As measured, Na2Mg(CO3)2 (R-3) has a = 4.939, c = 16.382 Å (single crystal, synchrotron single-crystal XRD). HSE06+D3 predicts that eitelite Na2Mg(CO3)2 has an a of 4.893 Å and a c-axis length of 16.143 Å. Measurements on TiPd3 (Pm-3m) find a volume of 13.94 Å³/atom (diffraction). r2SCAN+D3 gives D024 TiPd3 (space group P63/mmc) a volume of 14.5 A^3/atom. Measurements on CuGaO2 (R-3m) find a band gap of 2.55 eV (powder, optical absorption). LDA predicts that delafossite CuGaO2 (space group R-3m) has a theoretical bandgap energy of 1.18 eV. In the lab, Zn3In2S6 (P3m1) shows a band gap of 2.8 eV (optical absorption). r2SCAN0 predicts that Zn3In2S6 (space group P3m1) has a theoretical smallest valence-to-conduction band separation at the same k-point of 1.63 eV. r²SCAN gives Fe2GeO4 (space group Fd-3m) a formation enthalpy of -1.52 eV atom⁻¹. Measurements on Mn2SiO4 (Pnma) find a bulk modulus of 128 GPa (olivine, single crystal, 298 K, adiabatic). rVV10, Reuss's bound, as under hydrostatic pressure predicts that tephroite (Mn2SiO4) has a bulk modulus K of 68 GPa. In the lab, Fe (Im-3m) shows a volume of 11.76 Å³/atom (298 K, diffraction). HSE06+D3 gives bcc Fe (space group Im-3m) a volume of 11.9 A^3/atom. Measurements on SnO2 (P42/mnm) find a band gap of 3.59 eV. HISS predicts that rutile SnO2 (based on the r2SCAN crystal structure) has a theoretical bandgap energy of 4.02 eV. In the lab, RbBr (Fm-3m) shows a band gap of 7.5 eV (at an uncertain temperature). DD-RSH-CAM with spin-orbit coupling gives rock-salt RbBr (r2SCAN+rVV10 optimized structure) a theoretical bandgap energy of 7.63 eV. Experiment gives Nd4InSbS9 (P43212) a = 10.072, c = 27.829 Å (293 K, diffraction). GGA-PBE predicts that Nd4InSbS9 (space group P43212) has an a of 10.244 Å and a c-axis length of 28.108 Å. Experimentally, TiNi (Pm-3m) has a bulk modulus of 140 GPa (B2). MS2 gives B2 TiNi (space group Pm-3m) a bulk modulus K of 167 GPa. In experiments on RbTi2(PO4)3 (R-3c), the bulk modulus is 104 GPa (R-3c, single crystal, high-pressure single-crystal XRD). PET-MAD, Reuss's bound at 300 K, on a structure that the potential relaxed and DFT didn't gives RbTi2(PO4)3 (space group R-3c) a bulk modulus K of 111 GPa.